First-principles data

[r2SCAN+rVV10, for the best-conducting or the mean polarisation] Au2SnSb3 (R-3): ħω_p of the lowest plasmon (most conductive polarisation or polarisation average) = 15.27 eV
[r2SCAN with independent particles and HSE06's gap, where absorption reaches 1 per μm] NaAgO2 (No. 63) (remark: by direct transitions alone, 0.79 eV above the indirect gap): photon energy at α = 1 × 10⁴ cm⁻¹ = 2.93 eV
[GGA-PBEsol] AuGa2Al3 (No. 63): calculated bandgap energy = 0.0 eV
[HSE] Hg2S3O10 (No. 13): calculated bandgap energy = 4.4 eV
[r2SCAN+rVV10] Tl4AgTe2I (No. 140): volume per atom = 32 Å3/atom
[r²SCAN] Ra2Rh5B4 (No. 69): net magnetic moment μ = 0.0 μB per atom
[r2SCAN+rVV10] Li3BiS3 (No. 11): conduction-band density of states effective mass = 0.82 m0, lightest principal electron mass = 0.16 m0, splitting between the lowest and next conduction bands at the conduction band minimum = 0.17 eV, m*_DOS,h = 0.65 m0, minimum eigenvalue of the hole effective-mass tensor = 0.18 m0, m_h* along the heaviest direction = 17.44 m0
[r2SCAN+rVV10] GaB2N2 (No. 164): net magnetic moment μ = 0.0 μB per atom
[r2SCAN+rVV10] CaAgSb (No. 186): formation energy = -0.8 eV per atom
[r2SCAN with independent particles and r2SCAN's gap, at long wavelengths] chalcopyrite ZnGeAs2 (I-42d): Δn(ω→0) in the IPA = 0.052, independent-particle refractive index in the long-wavelength limit = 3.73; vs observed: refractive index = 3.5 (experimental value quoted from a compilation)
[r²SCAN] GaAlSb2 (No. 156): formation energy = -0.2 eV per atom
[r²SCAN] Hf2Zr3Ir3N (No. 193): α_V/3 at 300 K (r2SCAN, full QHA) = 10.1 ppm/°C, magnitude of negative relative to positive mode contributions to the thermal expansion coefficient at 300 K (r2SCAN) = 0.0 %